{"formula": "BaCaPt2N2", "sg": "#115", "xc": "HSE06 hybrid DFT", "electronic density of states near the Fermi level (within about 0.2 eV) [states/eV per atom]": 0.239}
{"formula": "NaAg4Br5", "sg": "I4/mmm", "case": "+0.8% biaxial strain in the (001) plane", "xc": "SCAN", "calculated E_gap [eV]": 1.40}
{"formula": "YHfB4", "sg": "#191", "xc": "DFT (PBEsol)", "second-order elastic constant C33 [GPa]": 402.3, "second-order elastic constant C44 [GPa]": 216.6, "ħω_p (directional average) [eV]": 5.446, "basal-plane Drude plasma energy ħω_p [eV]": 5.683, "free-carrier plasma energy in the c direction [eV]": 4.937, "ρ × λ (directional average) [10⁻¹⁶ Ω m²]": 12.41}
{"formula": "MoNb3C2N2", "sg": "#156", "xc": "optB86b-vdW", "electronic density of states near the Fermi level (within about 0.2 eV) [states/eV per atom]": 0.313}
{"formula": "TaGe", "sg": "Cmcm", "case": "on the lattice of HfGe", "xc": "DFT-LDA", "electronic density of states near the Fermi level (within about 0.2 eV) [states/eV per atom]": 0.716}
{"formula": "GaAl2P3", "sg": "#71", "xc": "HSE06 hybrid DFT", "remark": "without LO-TO splitting", "highest phonon wavenumber at q = 0 (without LO–TO splitting) [cm^-1]": 299}
{"formula": "ordered Mg0.5Cd0.5F2", "sg": "#109", "xc": "r²SCAN+D4", "average electron effective mass [m_0]": 0.52}
{"formula": "MnS", "sg": "#36", "xc": "HSE06 hybrid DFT", "atomic volume [Å3/atom]": 22.2, "experiment": "MnS (F-43m): volume = 21.95 Å³/atom (diffraction)"}
{"formula": "Mg2CuInSe4", "sg": "I-42m", "xc": "DFT (PBEsol)", "bulk modulus B_0 [GPa]": 54}
{"formula": "CdZn2Ga", "sg": "#123", "case": "in the AuZn2Ga lattice", "xc": "r2SCAN meta-GGA", "ρ_0λ along c [10⁻¹⁶ Ω m²]": 20.61}
{"formula": "Sn2SeTe", "sg": "Pmm2", "xc": "r2SCAN meta-GGA", "a [angstrom]": 4.354, "b [angstrom]": 6.208, "lattice parameter c [angstrom]": 4.526, "crystal density [g cm⁻³]": 6.027, "mean nearest-neighbor separation [angstrom]": 2.944, "Sn–neighbour distance averaged over the 6 closest atoms [angstrom]": 3.138}
{"formula": "TiRh2In", "sg": "Fm-3m", "case": "on the lattice of MgRh2In", "xc": "DFT (PBEsol)", "lowest optical phonon frequency at Γ (imaginary shown as negative) [cm^-1]": 138.7}